Within rSCAN, Bi substituting for La in LaAlO3 [Imma] (1 in 8) is found to have a calculated width of the largest electronic gap close to E_F of 4.611 eV and a calculated energy gap between occupied and unoccupied states of 4.611 eV. In experiments on undoped LaAlO3 (R-3c), the band gap is 5.6 eV (single crystal, optical measurement).
ordered W0.5Mo0.5SSe [P3m1] was studied in hybrid DFT (HSE06), where its calculated width of the largest electronic gap close to E_F equals 1.168 eV and its calculated energy gap between occupied and unoccupied states equals 1.168 eV. Measurements on W0.5Mo0.5SSe (alloy, P63/mmc) find an optical gap of 1.74 eV (nanostructure, UV-Vis absorbance).
Ge replacing Si in β-Si3N4 [P63/m] (1/12 substitution) was studied in MS2, where its calculated width of the largest electronic gap close to E_F equals 4.417 eV and its calculated energy gap between occupied and unoccupied states equals 4.417 eV. Measurements on undoped Si3N4 (amorphous) find a band gap of 5.0 eV (approximate value).
Ge replacing Sc in Ga2ScInO6 [R3] (1/4 substitution) was studied in DFT (r2SCAN), where its calculated width of the largest electronic gap close to E_F equals 3.085 eV and its calculated energy gap between occupied and unoccupied states equals 0.000 eV.
Within rev-vdW-DF2, alpha-GeSe [Pnma] is found to have a calculated width of the largest electronic gap close to E_F of 0.620 eV and a calculated energy gap between occupied and unoccupied states of 0.620 eV. Measurements on GeSe (Pnma) find a band gap of 1.16 eV (orthorhombic).
Si replacing Al (site 3 of 3) in ordered Ga0.4Al0.6P0.4As0.6 [Cm] (with 16.7% silicon) was studied in WC, where its calculated width of the largest electronic gap close to E_F equals 1.200 eV and its calculated energy gap between occupied and unoccupied states equals 0.000 eV.
Within HSEsol, Fe replacing Al in ordered In0.5Al0.25Ga0.25P0.5As0.5 [Fmm2] (1/4 substitution) is found to have a calculated width of the largest electronic gap close to E_F of 0.802 eV, a calculated energy gap between occupied and unoccupied states of 0.802 eV, a total magnetization of the cell of 5 μ_B and a maximum site-projected spin moment of 3.692 μ_B.
A neutral Al vacancy (next to 3 N and 1 P) in Al3NP2 [P3m1] (24-atom cell) was studied in hybrid DFT (HSE06) (remark: doubtful: the moment doesn't fit the electron count, so bands are partly filled on this k-mesh), where its calculated width of the largest electronic gap close to E_F equals 0.999 eV, its calculated energy gap between occupied and unoccupied states equals 0.000 eV, its total magnetization of the cell equals 1.998 μ_B and its maximum site-projected spin moment equals 0.392 μ_B.
A neutral O vacancy in alpha-cristobalite SiO2 [P41212] (24-atom cell) was studied in DFT (LDA) (remark: doubtful: the cell isn't fully relaxed), where its calculated width of the largest electronic gap close to E_F equals 6.056 eV and its calculated energy gap between occupied and unoccupied states equals 6.056 eV. In experiments on undoped SiO2 (quartz, P3121), the band gap is 9.0 eV (approximate).
Within PBE+D3(BJ), In replacing Ni in NiBr2 [R-3m] (with 25% indium) is found to have a calculated width of the largest electronic gap close to E_F of 0.783 eV and a calculated energy gap between occupied and unoccupied states of 0.000 eV. Experiment gives undoped NiBr2 (R-3m) a band gap of 3.5 eV (single crystal, 100 K, photoconductivity).
The neutral H self-interstitial in rock-salt RbH (32-atom host supercell) was studied in PBEsol+D3, where its calculated width of the largest electronic gap close to E_F equals 2.006 eV and its calculated energy gap between occupied and unoccupied states equals 0.435 eV. Experiment gives undoped RbH (Fm-3m) a band gap of 4.91 eV (powder, optical transmission).
Within DFT-PBE, ordered Zr0.5Hf0.5O2 [P21/m] is found to have a calculated width of the largest electronic gap close to E_F of 4.528 eV and a calculated energy gap between occupied and unoccupied states of 4.528 eV.
Within DFT-PBEsol, Hg replacing Ga in Al2GaAs3 [P3m1] (1/4 substitution) is found to have a calculated width of the largest electronic gap close to E_F of 0.749 eV and a calculated energy gap between occupied and unoccupied states of 0.000 eV.
N substituting for O (site 2 of 3) in MgSO4 [Pnma] (6.25% N) was studied in DFT-PBEsol, where its calculated width of the largest electronic gap close to E_F equals 4.394 eV and its calculated energy gap between occupied and unoccupied states equals 0.804 eV.
Al3Ga3P5As [P1] was studied in DFT-PBE, where its calculated width of the largest electronic gap close to E_F equals 1.555 eV and its calculated energy gap between occupied and unoccupied states equals 1.555 eV.
Rb2Sn2O3 [R-3m] was studied in hybrid DFT (HSE06), where its calculated width of the largest electronic gap close to E_F equals 2.073 eV and its calculated energy gap between occupied and unoccupied states equals 2.073 eV.
Se substituting for Cl in Ba2F2BrCl [P4mm] (1 in 4) was studied in DFT-PBEsol, where its calculated width of the largest electronic gap close to E_F equals 3.526 eV and its calculated energy gap between occupied and unoccupied states equals 0.203 eV.
tungstenite (WS2) [P63/mmc] was studied in r²SCAN+rVV10, where its calculated width of the largest electronic gap close to E_F equals 1.129 eV and its calculated energy gap between occupied and unoccupied states equals 1.129 eV. In experiments on it, the band gap is 1.4 eV (2H, bulk, indirect).
C substituting for N (site 1 of 8) in Ge5HfN8 [Pm] (1 in 16) was studied in HSE06@PBE, where its calculated width of the largest electronic gap close to E_F equals 2.020 eV, its calculated energy gap between occupied and unoccupied states equals 2.020 eV, its total magnetization of the cell equals 1 μ_B and its maximum site-projected spin moment equals 0.252 μ_B.
Ge substituting for As in B3PAs2 [Imm2] (1 in 10) was studied in DFT-PBEsol, where its calculated width of the largest electronic gap close to E_F equals 0.886 eV and its calculated energy gap between occupied and unoccupied states equals 0.000 eV.
CdZnS2 [P3m1] was studied in HSEsol, where its calculated width of the largest electronic gap close to E_F equals 2.358 eV and its calculated energy gap between occupied and unoccupied states equals 2.358 eV.
NbOCl3 [P-421m] was studied in rev-vdW-DF2, where its calculated width of the largest electronic gap close to E_F equals 2.726 eV and its calculated energy gap between occupied and unoccupied states equals 2.726 eV.
Within rSCAN, Pb replacing In in Al2InP2As [P3m1] (1/4 substitution) (remark: doubtful: the moment doesn't fit the electron count, so bands are partly filled on this k-mesh) is found to have a calculated width of the largest electronic gap close to E_F of 0.573 eV and a calculated energy gap between occupied and unoccupied states of 0.000 eV.
Within DFT (LDA), Se replacing Cl in beta-ZrNCl (1/8 substitution) is found to have a calculated width of the largest electronic gap close to E_F of 1.441 eV and a calculated energy gap between occupied and unoccupied states of 0.000 eV. Measurements on undoped ZrNCl (R-3m) find a band gap of 2.5 eV.